crystal	space group	case	functional	remark	result	experiment
Mg$_2$S$_6$VZr	#146	-	PBE	-	mass per unit volume 3.186 g/cm³; average nearest-neighbor distance ⟨d$_{NN}$⟩ 2.445 Å; lattice constant a 6.313 Å; length of lattice vector c 17.36 Å; mean V-site bond distance (CN = 6) 2.414 Å	-
LuRbTe$_2$	#140	-	SevenNet-0 (machine-learned potential)	-	bulk modulus B$_0$ 12 GPa	-
Cd$_2$HgS$_3$	#119	-	r2SCAN	-	V/N 25.7 Å3/atom	-
BaCa$_2$O$_9$Ti$_3$	#65	-	rigid-ion Morse (force field)	-	V/N 11.9 Å3/atom	-
Cu$_3$Ni$_3$Sn$_2$	#6	-	PET-OMat-S (machine-learned potential)	-	bulk modulus B$_0$ 137 GPa	-
HfN$_8$Si$_5$	#82	-	LDA	-	formation energy -1.32 eV atom⁻¹	-
Hf$_2$O$_8$SiSn	#119	-	AM05	-	⟨ε$_∞$⟩ 4.258; n$_∞$ (orientational average) 2.063; Δn (n$_e$ − n$_o$) 0.114	-
Ba$_2$CuLa$_2$O$_6$	#139	-	MACE-MPA-0 (machine-learned potential)	-	elastic stiffness constant C$_{44}$ 37.66 GPa; Hill-averaged Poisson ratio 0.300; polycrystalline longitudinal sound velocity 4.932 km/s; aggregate shear-wave velocity V$_S$ 2.637 km/s; elastic Debye temperature θ$_D$ 339.0 K	-
C$_2$Hf$_4$N$_3$Ta	#166	(0001) biaxial strain, ε = +0.8%	PET-OMAD-S (machine-learned potential)	-	V/N 11.6 Å3/atom	-
Al$_2$InLa$_2$Sb	#44	(001) biaxial strain, ε = -1%	HSE06	doubtful: the step to a band edge, which was taken from another method's bands, may not hold here	calculated bandgap 0.00 eV	-
Sb4Se2STe3	Cm	+3% biaxial strain in the (010) plane	PBEsol	-	first-shell S bond distance (max.) 2.582 Å; strain perpendicular to the (010) plane -1.322 %	-
N$_2$NbV	#25	-	LAK	-	density of states within about 0.2 eV of the Fermi energy 0.092 states/eV per atom	-
Ag2PdO2	Immm	at 8 GPa	r2SCAN	-	calculated smallest direct gap 1.216 eV	-
BiTe	P-3m1	+1.2% biaxial strain in the (0001) plane	PBE+D3(BJ)	-	lattice constant a 4.478 Å; length of lattice vector c 23.52 Å; mass per unit volume 8.210 g/cm³; average nearest-neighbor distance ⟨d$_{NN}$⟩ 3.113 Å; shortest bond length from Te to its first coordination sphere 3.084 Å; first-shell Te bond distance (max.) 3.261 Å	unstrained BiTe (P-3m1): a = 4.423, c = 24.002 Å (diffraction); unstrained BiTe (tsumoite, hexagonal, P-3m1): density = 8.16 g/cm³
h-BN	P63/mmc	+1.5% uniaxial strain along [0001], other dimensions held	rev-vdW-DF2	-	electron band mass 0.55 m_e	-
BaCl$_6$Sr$_2$	#174	(0001) biaxial strain, ε = -1.5%	HSE06@PBE	-	calculated bandgap 6.03 eV	-